Computed values

Calculations on NbMo<sub>2</sub>SiN<sub>2</sub> (No. 99) with vdW-DF-cx (remark: doubtful: it includes the strain energy of another functional's geometry) yield a formation energy of -0.5 eV per atom.

With RPA@PBEsol, we obtain for MgWN<sub>2</sub> (No. 194) (remark: doubtful: it includes the strain energy of another functional's geometry) a formation energy of -1.0 eV per atom.

Calculations on MgHg<sub>5</sub>SeTe<sub>5</sub> (No. 156) (-0.75% uniaxial strain along [1-100]) with r²SCAN yield a volume of 34 Å³ per atom.

Calculations on BaSrCl<sub>4</sub> (No. 123) with LDA yield a calculated smallest direct gap of 5.321 eV.

With PET-MAD-S 1.6+D3(BJ) (machine-learned potential), we obtain for CH<sub>2</sub>ClI (No. 33) (at 2 GPa) a volume of 17 Å³ per atom. In experiments on CH2ClI (Pna21) at ambient pressure, the volume is 20.71 Å³/atom (180 K, diffraction).

Calculations on orthorhombic SiSe2 (Ibam) (-1.5% biaxial strain in the (001) plane) with r2SCAN+D3(BJ) yield a lowest optical phonon at the zone centre (negative if imaginary) of 57.81 cm⁻¹.

With MACE-MPA-0 (machine-learned potential), we obtain for LuCu<sub>7</sub>O<sub>12</sub> (No. 204) a longitudinal speed of sound in a polycrystal of 6.132 km/s, a transverse speed of sound in a polycrystal of 2.930 km/s and an elastic Debye temperature of 458.3 K.

Calculations on an atomically thin sheet of InSiTe<sub>3</sub> (-1.5% biaxial strain in its plane) with GW (G0W0@r2SCAN) yield a calculated band gap of 1.9 eV.

With HISS, we obtain for Ba<sub>3</sub>Nb<sub>2</sub>TiO<sub>9</sub> (No. 164) a volume of 13 Å³ per atom.

With r2SCAN+rVV10+SOC, we obtain for Nb<sub>3</sub>Ru<sub>5</sub>Ni<sub>4</sub> (No. 47) (-1% biaxial strain in the (100) plane) a density of states within about 0.4 eV of the Fermi level of 0.760 states/eV per atom, an energy relative to the unstrained cell of 3.318 meV/atom and a mean in-plane stress, positive in tension of -4.073 GPa.

Calculations on Cd<sub>5</sub>ZnSSe<sub>5</sub> (No. 156) (-1% biaxial strain in the (0001) plane) with r²SCAN yield a calculated band gap of 1.0 eV.

With HSE06, we obtain for CdNiC2O6 (R-3) a hole mass (harmonic mean over directions) of 1.634 m_e and a largest spin moment on one atom of 1.755 μB.